Crystal & Symmetry & System & Method & Remark & E$_{f}$ [eV/atom] & measured \\
\hline
Mo$_{3}$S$_{2}$Se$_{2}$Te$_{2}$ & P3m1, trigonal & - & r²SCAN+rVV10 & doubtful: it includes the strain energy of another functional's geometry & -0.6 & - \\
AgMoP$_{2}$S$_{6}$ & P2/c, monoclinic & - & DFT (LDA) & doubtful: it includes the strain energy of another functional's geometry & -0.4 & - \\
Hf$_{4}$ZrS$_{9}$Te & P3m1, trigonal & - & rev-vdW-DF2 & - & -1.6 & - \\
C12H10Br2CdN2O4 & P-1 & - & MACE-MPA-0+D3(BJ) (machine-learned potential) & doubtful: it relaxed to a cell whose proportions differ from the given one's by over 8% & -0.5 & - \\
Pb$_{2}$STe & C2/m, monoclinic & - & DFT-r2SCAN & - & -0.6 & - \\
Pt3SSe5 & P31m & - & rev-vdW-DF2 & - & -0.4 & - \\
Hf$_{3}$VN & Pm$\bar{3}$m, cubic & - & RPA@r²SCAN & - & -0.6 & - \\
TaVSi & P4/nmm, tetragonal & - & RPA@r²SCAN & - & -0.6 & - \\
Pd2In & Pnma & - & optPBE-vdW & doubtful: it includes the strain energy of another functional's geometry & -0.5 & formation enthalpy = -181.2 kJ/mol (powder, 320 K, liquid-tin solution calorimetry) \\
In$_{3}$GeBi & P2$_{1}$/m, monoclinic & - & DFT (LDA) & doubtful: it includes the strain energy of another functional's geometry & 0.1 & - \\
Cs4Au2PBi & Amm2 & - & WC & doubtful: it includes the strain energy of another functional's geometry & -0.4 & - \\
1T-palladium diselenide & - & - & TM & - & -0.3 & - \\
Ti$_{3}$CoPd$_{2}$Ge$_{3}$ & Amm2, orthorhombic & - & DFT (LDA) & doubtful: it includes the strain energy of another functional's geometry & -0.7 & - \\
BeHg$_{4}$Te$_{5}$ & I$\bar{4}$, tetragonal & - & PET-OMat-S (machine-learned potential) & - & -0.2 & - \\
Sc$_{5}$HfN$_{6}$ & C2/m, monoclinic & - & PET-OMat-S (machine-learned potential) & - & -2.0 & - \\
Ta$_{6}$O & C2/m, monoclinic & - & SevenNet-l3i5 (machine-learned potential) & - & -0.3 & - \\
Pb$_{3}$Ge$_{3}$S$_{2}$Se$_{4}$ & P$\bar{3}$m1, trigonal & - & DFT-PBEsol & - & -0.4 & - \\
Hf$_{6}$RhSn$_{2}$ & P$\bar{6}$2m, hexagonal & - & DFT-PBEsol & - & -0.5 & - \\
Ru$_{5}$Co$_{3}$PtNi & P4mm, tetragonal & - & WC & doubtful: it includes the strain energy of another functional's geometry & 0.1 & - \\
C4H9NO2Se & P-1 & - & rVV10 & - & -0.4 & - \\
MoSe2 & C2/m & - & SCAN & doubtful: it includes the strain energy of another functional's geometry & -0.6 & MoSe2 (P63/mmc): formation enthalpy = -234.4 kJ/mol, or -0.8098 eV/atom (298 K, fluorine combustion calorimetry) \\
Ag$_{2}$FeCuP$_{2}$O$_{8}$ & P$\bar{4}$, tetragonal & - & optPBE-vdW & doubtful: it includes the strain energy of another functional's geometry & -1.5 & - \\
La$_{2}$S$_{2}$Se & R$\bar{3}$m, rhombohedral & - & rVV10 & doubtful: it includes the strain energy of another functional's geometry & -2.1 & - \\
AgPd$_{2}$Zn & P4/mmm, tetragonal & started as P4/mmm & rMS-RPBEl & - & -0.3 & - \\
MgMnF$_{6}$ & P312, trigonal & - & RPA@r²SCAN & doubtful: it includes the strain energy of another functional's geometry & -2.9 & - \\
HfSiC$_{2}$ & P6$_{3}$mc, hexagonal & - & PET-OMat-S (machine-learned potential) & - & 0.0 & - \\
TiAgB & P-3m1 & - & GAM & - & -0.5 & - \\
carbon diselenide & P$\bar{3}$m1, trigonal & - & r²SCAN+rVV10 & - & 1.4 & - \\
Cs$_{2}$FeF$_{6}$ & P$\bar{3}$m1, trigonal & spins ferromagnetic & DFT-r2SCAN & doubtful: it includes the strain energy of another functional's geometry & -2.7 & - \\
Sc$_{3}$In$_{3}$WO$_{12}$ & R3, rhombohedral & - & DFT-HSE06 & - & -2.6 & - \\
Sc2In2BN5 & R3m & - & PET-OMAD-S (machine-learned potential) & - & -0.4 & - \\
Pt$_{3}$Ge & P6$_{3}$/mmc, hexagonal & - & DFT-PBEsol & - & -0.1 & - \\